Computed values

compound, symmetry, case, expt., functional, remark, computed band gap E_g [eV]
orthorhombic Fe₄Co₄PtNi intermetallic, No. 38, pressure: 15 GPa, -, WC, -, 0.00
CdCrRh2, P4/mmm, -, -, HSE06 hybrid DFT, -, 0.00
MnAl, P4/mmm, -1.5% uniaxial strain along [001], -, DFT-LDA, -, 0.00
triclinic MnAu₂Ag₆ intermetallic, No. 2, "ε_[100] = -2%, uniaxial", -, PBEsol+SOC, -, 0.00
tetragonal Cs₂CuAuCl₂Br₄, No. 139, "ε_[100] = -2%, uniaxial", -, PBE0, -, 1.85
monoclinic Pb₅Se₃Te₂, No. 12, pressure: 1.5 GPa, -, B1WC, -, 0.96
monoclinic C₂₀H₂₈Br₂O₄, No. 14, -, -, vdW-DF3-opt2, -, 3.71
orthorhombic Sr₂Au₂Bi intermetallic, No. 65, -, -, HSEsol, -, 0.00
PbGe2Cl6, C2/m, -3% uniaxial strain along [100], -, DFT-LDA, -, 2.54
rhombohedral barium nickel oxide Ba₆Ni₅O₁₅, No. 155, pressure: 3 GPa, -, HSE06 hybrid DFT, -, 2.41
orthorhombic Si₂CP₄, No. 41, shear strain of +1.8% between the [010] and [100] directions, -, optB88-vdW, -, 0.00
monoclinic CoPd₄In₃ intermetallic, No. 10, "biaxially strained by +1.6% in the (001) plane, cell otherwise fixed", -, HSE12, -, 0.00
tetragonal ScTiMn₂ intermetallic, No. 123, -, -, r2SCAN+SOC, doubtful, 0.00
tetragonal Zr₂FeIr₂CoAl₂, No. 115, "ε_[001] = +1.5%, uniaxial", -, HSE06 hybrid DFT, -, 0.00
FeSi-type ruthenium monosilicide, -, -0.75% (111) biaxial strain, unstrained RuSi (P213): band gap 0.26 eV (electrical transport), HISS, -, 1.00
monoclinic C₄Br₂F₆Te, No. 15, pressure: 3 GPa, -, vdW-DF2, -, 2.42